{"compound": "trigonal Fe2Co3Sn", "space_group": "P-3m1", "method": "TM", "near-Fermi-level density of states (DOS, window half-width ≈ 0.2 eV) [states/eV per atom]": 0.671, "spin polarization around the Fermi energy [%]": -49.15, "maximum local spin moment [Bohr magnetons]": 2.926}
{"compound": "WMoSi", "space_group": "Pmmn", "method": "DFT (PBEsol)", "calculated energy gap [eV]": 0.00}
{"compound": "hexagonal LiSrAs", "space_group": "P-6m2", "method": "PBEsol on HSE06 bands with spin–orbit coupling", "one-third of the trace of the electron mobility tensor at 300 K [cm2/V·s]": 27.02, "basal-plane electron mobility at 300 K [cm2/V·s]": 24.61, "electron mobility parallel to c at 300 K [cm2/V·s]": 31.83, "Tr(μh)/3 at T = 300 K [cm2/V·s]": 44.80, "hole mobility perpendicular to the c axis at 300 K [cm2/V·s]": 57.32, "hole mobility along the c axis at 300 K [cm2/V·s]": 19.75}
{"compound": "monoclinic CdPb3Sn2Se4Te2", "space_group": "C2", "method": "DFT-LDA", "remark": "doubtful: it includes the strain energy of another functional's geometry", "ΔH_mix relative to Pb2SnSe2Te (Immm) and Cd2SnSe2Te (Immm) [meV atom⁻¹]": 14.22}
{"compound": "tetragonal Ga2S2Te", "space_group": "I41md", "system": "+3% strain applied along the [100] axis", "method": "GLLB-SC", "calculated Eg (direct) [eV]": 3.407}
{"compound": "monoclinic lanthanum yttrium oxide", "space_group": "C2/m", "method": "r2SCAN+rVV10", "atomic volume [Å³ per atom]": 14.9}
{"compound": "PbSb2O6-type calcium metaantimonate", "space_group": "P-31m", "system": "-4.5% (0001) biaxial strain", "method": "mBJ", "calculated energy gap [eV]": 5.52, "experimental value": "unstrained CaSb2O6 (layered structure, P-31m): band gap 3.6 eV"}
{"compound": "cubic Li6SbO5I", "space_group": "F-43m", "method": "DFT (r2SCAN)", "total (electronic + ionic) dielectric constant": 9.0}
{"compound": "Cs2Pb2O3", "space_group": "I213", "method": "evGW0@PBEsol", "calculated energy gap [eV]": 2.70}
{"compound": "CaRhO6Cl", "space_group": "P312", "method": "SevenNet-0 (machine-learned potential)", "ΔEf [eV atom⁻¹]": -0.59}
{"compound": "trigonal Mn2CoNi9", "space_group": "P-3m1", "method": "hybrid DFT (HSE06)", "atomic volume [Å³ per atom]": 11.4}
{"compound": "triclinic ordered Ta0.5Nb0.5W5", "space_group": "P-1", "method": "DFT (r2SCAN)", "average distance from Nb to its 8 nearest neighbors [Å]": 2.777}
{"compound": "rhombohedral Y6WO12", "space_group": "R-3", "system": "+1.2% strain applied along the [0001] axis", "method": "DFT (r2SCAN)", "remark": "without LO-TO splitting", "highest Γ-point phonon frequency [cm-1]": 788}
{"compound": "weberite-type La3TaO7", "space_group": "Cmcm", "system": "+1% strain applied along the [100] axis", "method": "DFT (r2SCAN)", "minimum optical phonon frequency ω_min at the Γ point (imaginary modes negative) [cm-1]": -30.91, "mean electronic dielectric constant ε∞": 4.482, "mean long-wavelength refractive index": 2.117}
{"compound": "orthorhombic ordered Nb0.5Ta0.5", "space_group": "Cmmm", "method": "AM05", "near-Fermi-level density of states (DOS, window half-width ≈ 0.2 eV) [states/eV per atom]": 1.434, "⟨vF⟩ [10⁵ m/s]": 5.272, "directionally averaged bare plasma frequency [eV]": 8.621, "ρ × λ (directional average) [10⁻¹⁶ Ω m²]": 4.223}
{"compound": "cubic PdCoIn2", "space_group": "Fm-3m", "method": "DFT (r2SCAN)", "crystal density [g/cc]": 9.836, "mean nearest-neighbor separation [Å]": 2.787, "a-axis lattice constant [Å]": 6.437, "average Co-site bond length (8 nearest neighbors) [Å]": 2.787}
{"compound": "Ba3P2O2Se6", "space_group": "P-3m1", "system": "+0.75% biaxial strain in the (0001) plane", "method": "PET-OMat-S (machine-learned potential)", "strain energy [meV atom⁻¹]": 0.416, "average of the two in-plane principal stresses (tension taken as positive) [GPa]": 0.300}
{"compound": "TiAs2O6Br2", "space_group": "P-3", "method": "r2SCAN+D3(BJ)", "Voigt–Reuss–Hill shear modulus [GPa]": 34.73, "Hill-averaged Young's modulus [GPa]": 86.73, "C11 [GPa]": 135.1, "C12 [GPa]": 39.84, "C13 [GPa]": 40.48, "C33 [GPa]": 55.72}
{"compound": "monoclinic Zn2Sn3O8", "space_group": "C2/m", "method": "DFT (PBEsol)", "total (electronic + ionic) dielectric constant": 12.6}
{"compound": "Ga2O3", "space_group": "Pbcn", "system": "-0.5% biaxial strain in the (010) plane", "method": "DFT (PBEsol)", "atomic volume [Å³ per atom]": 9.4, "experimental value": "unstrained Ga2O3 (C2/m): volume 10.44 Å³/atom (273 K, diffraction)"}
{"compound": "orthorhombic NbMo2Ru", "space_group": "Ama2", "method": "PET-OMAD-S (machine-learned potential)", "minimum optical phonon frequency ω_min at the Γ point (imaginary modes negative) [cm-1]": 99.54}
{"compound": "TaVN2", "space_group": "P-6", "method": "hybrid DFT (HSE06)", "near-Fermi-level density of states (DOS, window half-width ≈ 0.4 eV) [states/eV per atom]": 0.136}
{"compound": "Zr3NiAuCuAl3", "space_group": "P-6", "method": "DFT (PBEsol)", "C33 [GPa]": 193.0, "C44 [GPa]": 106.3, "polycrystalline Poisson's ratio ν (Hill average)": 0.282, "longitudinal acoustic velocity (polycrystalline average) [km s⁻¹]": 5.660, "transverse acoustic velocity vT in polycrystalline form [km s⁻¹]": 3.116, "Debye temperature from elastic constants [K]": 404.9}
{"compound": "orthorhombic LuInSe2", "space_group": "Amm2", "method": "hybrid DFT (HSE06)", "remark": "doubtful: the gap is so narrow that the bands may be inverted", "hole conductivity effective mass (directional harmonic mean) [mₑ]": 0.090}
{"compound": "CaAgSeCl", "space_group": "R-3m", "system": "-1.5% biaxial strain in the (0001) plane", "method": "MACE-MPA-0+D3(BJ) (machine-learned potential)", "remark": "without LO-TO splitting", "highest Γ-point phonon frequency [cm-1]": 268}
{"compound": "trigonal Pd2Tl3", "space_group": "P-3m1", "method": "vdW-DF", "remark": "without LO-TO splitting", "highest Γ-point phonon frequency [cm-1]": 118}
{"compound": "orthorhombic NbMo2", "space_group": "Fmmm", "method": "PBEsol+DMFT", "largest long-lived d-shell local moment in the paramagnetic state [Bohr magnetons]": 0.033, "largest instantaneous d-shell magnetic moment [Bohr magnetons]": 1.755, "m*/m_band": 1.095}
{"compound": "rhombohedral Na2SrSnBr6", "space_group": "R3", "method": "DFT (PBEsol)", "minimum optical phonon frequency ω_min at the Γ point (imaginary modes negative) [cm-1]": 41.59}
{"compound": "tetragonal ordered Mg0.25Zn0.75O", "space_group": "I4/mmm", "method": "DFT (r2SCAN)", "ΔEf [eV atom⁻¹]": -1.93}
{"compound": "CsMgZn3Bi3", "space_group": "Pmm2", "method": "DFT (PBEsol)", "minimum optical phonon frequency ω_min at the Γ point (imaginary modes negative) [cm-1]": -29.14}
{"compound": "Rb2LiIrI6", "space_group": "P-3m1", "method": "PET-OMAD-S (machine-learned potential)", "bulk modulus B [GPa]": 9}
{"compound": "CaF2-type cobalt disilicide", "system": "applied [110]–[001] shear of +6.75%", "method": "hybrid DFT (HSE06)", "minimum optical phonon frequency ω_min at the Γ point (imaginary modes negative) [cm-1]": 319.1}